Computed values

We ran DFT-PBEsol on LiNa2CuSe2 [P-6m2] and found that its volume is 19.6 Å^3/atom.

When Tl2SbBi [P4/mmm] (uniaxial [001] strain of +2%) is calculated with DFT-PBEsol, the unit cell dimension a is 4.705 Å, the lattice parameter c is 5.282 Å, the crystallographic density Dx is 10.50 g/cm3, the average nearest-neighbor distance ⟨dNN⟩ is 3.327 Å, the minimum distance from Tl to its nearest neighbors is 3.327 Å and the longest Tl–X distance (X = first-shell neighbor) is 3.537 Å.

When TiReS2Te2 [P-6m2] is calculated with PBE+D3(BJ), the formation energy per atom is -0.59 eV/atom.

Measurements on Se (β, P21/c) find a band gap of 1.74 eV. When selenium [P3_121] is calculated with DFT (LDA), the calculated Eg (direct) is 0.227 eV.

We ran AM05 on magnesium germanium nitride [R3m] and found that its B0 is 127 GPa.

We ran revPBE on Sn2SSe [Pmm2] and found that its volume is 28.2 Å^3/atom.

In experiments on LiNbO3 (R3c), the density is 4.64 g/cm³ (298 K) and a = 5.148, c = 13.863 Å (hexagonal axes). When rhombohedral LN [R3c] (initial space group R3c) is calculated with DFT-PBE, the crystallographic density Dx is 4.516 g/cm3, the average nearest-neighbor distance ⟨dNN⟩ is 1.924 Å, the unit cell dimension a is 5.186 Å, the lattice parameter c is 14.01 Å and the minimum distance from Nb to any other atom is 1.885 Å.

When ZrSi3Ge4 [Amm2] is calculated with revPBE (remark: doubtful), the average DOS within approximately ±0.2 eV of the Fermi level is 0.152 states/eV per atom.

When MgPb [Pmma] (+3% biaxial strain in the (001) plane, other dimensions held) is calculated with DFT-PBE, the mean magnitude of the group velocity on the Fermi surface is 10.60 10⁵ m/s and the avg. in-plane stress (+ = tension) is 2.049 GPa.

Experiment gives unstrained HgIn (R-3m) a volume of 24.12 Å³/atom (diffraction). When HgIn [R-3m] (-2.4% (0001) biaxial strain) is calculated with DFT-r2SCAN (remark: doubtful: the k-mesh, or the interpolation on it, may be too coarse), the volume is 24.9 Å^3/atom.

We ran PW91 on BSb [I4/mmm] and found that its calculated Eg is 0.00 eV.

We ran DFT-r2SCAN on CsNa4 [Immm] (remark: doubtful) and found that its D(EF) is 0.571 states/eV per atom.

When PdNi2 [Immm] is calculated with DFT-PBE, the average DOS within approximately ±0.2 eV of the Fermi level is 1.571 states/eV per atom, the spin polarization ratio near the Fermi energy is -81.06 % and the maximum local spin moment is 0.746 μB.

When ordered Ta0.5Nb0.5S4 [P422] is calculated with DFT (LDA), the volume is 17.8 Å^3/atom.

We ran PET-OMat-S+D3(BJ) (machine-learned potential) on HfSnS4 [P-3m1] (+1% [11-20] uniaxial strain, lateral dimensions fixed) and found that its energy relative to the unstrained structure is 1.002 meV per atom and its uniaxial stress σ (positive in tension) is 1.413 GPa.

When NiCuAl2 [P2/m] is calculated with DFT-PBEsol, the volume is 12.7 Å^3/atom.

We ran PET-OMat-S (machine-learned potential) on LiFePO4 [R-3] (+1.5% biaxial strain in the (0001) plane) (remark: not the ground state) and found that its energy relative to the unstrained structure is 2.936 meV per atom and its avg. in-plane stress (+ = tension) is 2.591 GPa.

We ran MACE-MPA-0 (machine-learned potential) on TaMoRu3Co3 [P4mm] and found that its B0 is 250 GPa.

We ran PET-OMat-S (machine-learned potential) on Zn3SSeTe [P3m1] (+1.5% (0001) biaxial strain) and found that its volume is 24.9 Å^3/atom.

When WMo2N3 [P-3m1] (uniaxial [0001] strain of +2%) is calculated with DFT-PBEsol, the volume is 9.9 Å^3/atom.

We ran SCAN on MgCdZnO3 [P1] (69% unlike-species pairs, P1 ordering) (remark: doubtful: it includes the strain energy of another functional's geometry) and found that its formation energy per atom is -1.92 eV/atom.

We ran DFT-PBE on tetragonal scheelite BVO (remark: doubtful) and found that its hole effective mass (harmonic mean over directions) is 1.208 m₀.

We ran r2SCAN+rVV10 on cesium lithium chromate [F-43m] (remark: without LO-TO splitting) and found that its maximum zone-center phonon frequency (no LO-TO splitting) is 966 cm^-1.

We ran GW (G0W0@PBE) on Ga3PAs2 [Cc] and found that its calculated Eg is 1.71 eV.

When NbMnFe4 [P-6m2] is calculated with SevenNet-l3i5 (machine-learned potential), the wavenumber of the lowest-lying optical phonon at the Brillouin zone centre (negative if imaginary) is 55.49 cm^-1.

Experiment gives Si3N4 (amorphous) an electron mass of 0.5 m_e (film, approximate value). We ran GFN1-xTB (tight binding) on α-silicon nitride (+2.4% biaxial strain in (0001), no Poisson relaxation) and found that its electron effective mass is 0.86 m₀.

We ran DFT-PBE on LaLuSc2O6 [P-3m1] and found that its hole effective mass (harmonic mean over directions) is 2.048 m₀.

When SiO2 (P42/mnm) is measured, the optical gap is 8.75 eV (single crystal, 290 K, optical absorption threshold). We ran GW (G0W0@PBE) on β-cristobalite silicon dioxide [Fd-3m] and found that its calculated Eg (direct) is 8.464 eV.

When lanthanum oxytelluride [I4/mmm] (+2% biaxial strain in (001), no Poisson relaxation) is calculated with DFT-PBE, the average nearest-neighbor distance ⟨dNN⟩ is 2.662 Å, the minimum distance from Te to its nearest neighbors is 3.666 Å and the longest Te–X distance (X = first-shell neighbor) is 4.466 Å.

We ran SCAN on W3Re [Immm] (remark: doubtful: it includes the strain energy of another functional's geometry) and found that its formation energy per atom is 0.02 eV/atom.

We ran HSE06@PBE on ordered Hf0.25Zr0.75O2 [Pmm2] (uniaxial [010] strain of -1.6%) and found that its calculated Eg (direct) is 6.252 eV.

When Fe2CoPd [P4/mmm] (uniaxial [100] strain of +0.8%) is calculated with DFT-PBE, the average DOS within approximately ±0.2 eV of the Fermi level is 0.711 states/eV per atom, the mean magnitude of the group velocity on the Fermi surface is 3.380 10⁵ m/s, the spin polarization ratio near the Fermi energy is -59.85 %, the maximum local spin moment is 2.878 μB, the energy relative to the unstrained structure is 0.379 meV per atom and the uniaxial stress σ (positive in tension) is 1.389 GPa.